1T-SnS₂, shear strain of +3% between the [11-20] and [1-100] directions / r²SCAN+D3(BJ) / energy relative to the unstrained cell 3.231 meV/atom / shear stress 1.509 GPa
cubic Laves phase HfCo₂ / r2SCAN meta-GGA / largest spin moment on one atom 1.294 μB
Fe₃CoB₄ [C222] / DFT (PBEsol) / density of states within about 0.4 eV of the Fermi level 0.721 states/eV per atom / spin polarisation near the Fermi level -55.47 % / largest spin moment on one atom 1.435 μB / energy relative to the Imm2 order 10.12 meV/atom
W [Im-3m], -2% biaxial strain in the (001) plane / spline MEAM (force field) / volume 15.8 Å³ per atom; vs lab value: unstrained W (Im-3m): volume 15.85 Å³/atom (diffraction)
TiGeSi [F222], +3% axial strain in the [001] direction / DFT (PBEsol) / density of states within about 0.2 eV of the Fermi level 0.408 states/eV per atom
Co₅Ni₂Cu [P3m1] / DFT-LDA / magnetic moment 1.09 μB per atom
InGaAsBi [Pmm2] / DFT (PBE) / bulk modulus 41 GPa
CoI₂ [P-3m1], under 2 GPa pressure / DFT-LDA / density of states within about 0.2 eV of the Fermi level 0.784 states/eV per atom / mean Fermi velocity 2.718 10⁵ m/s / spin polarisation near the Fermi level 84.70 % / largest spin moment on one atom 0.843 μB